According to PBE+D3(BJ), a neutral V_S center (site 1 of 3) in ordered GaSe₀.₆₂₅S₀.₃₇₅ (P3m1) (periodic cell with 48 atoms) has an average nearest-neighbor outward relaxation at the defect site of -0.278 Å and a maximum atomic displacement in the host lattice of 0.278 Å.
According to WC, O3-NaCoO2 (R-3m) has a calculated largest energy gap near the Fermi level of 0.911 eV and a calculated E_LUMO − E_HOMO of 0.911 eV.
According to r²SCAN, the (110) surface of BaFe2S3 (Cmcm) (13.5 Å film) (remark: doubtful) has a density of states within about 0.2 eV of the Fermi energy of 0.476 states/eV per atom.
According to PET-OMAD-S (machine-learned potential), SnGe₃Si₈ (C2) has a longitudinal sound velocity vl (polycrystalline) of 6.128 km s⁻¹, an isotropic aggregate VS of 3.486 km s⁻¹ and an elastic Debye temperature θD of 414.0 K.
At the PET-OMat-S (machine-learned potential) level, AlIn₄P₂As₃ (R3m) shows an elastic modulus C44 of 25.81 GPa, a Poisson's ratio νH in the Hill approximation of 0.272, a Vickers hardness (empirical model) of 4.410 GPa, a longitudinal sound velocity vl (polycrystalline) of 4.436 km s⁻¹, an isotropic aggregate VS of 2.482 km s⁻¹ and an elastic Debye temperature θD of 273.9 K.
At the r²SCAN level, Sn₄Zn₄SbP₇ (P1) shows an average nearest-neighbor distance around P (CN = 4) of 2.463 Å.
Experiment gives InTe (P63/mmc) a band gap of 2.1 eV (film, 1 layer, scanning tunnelling spectroscopy). At the LDA level, a 2D sheet of indium monotelluride (InTe) (R3m) (1L) shows a calculated minimum vertical band gap of 1.537 eV.
At the r²SCAN level, a vanadium substitutional on hafnium in Hf₂N₂S (P3̄m1) (1 out of 12) shows an a-axis lattice constant of 3.550 Å, a unit cell dimension c of 6.391 Å, an average distance from the dopant site to its 4 nearest neighbors of 1.957 Å and a change in average atomic volume of -1.207 %.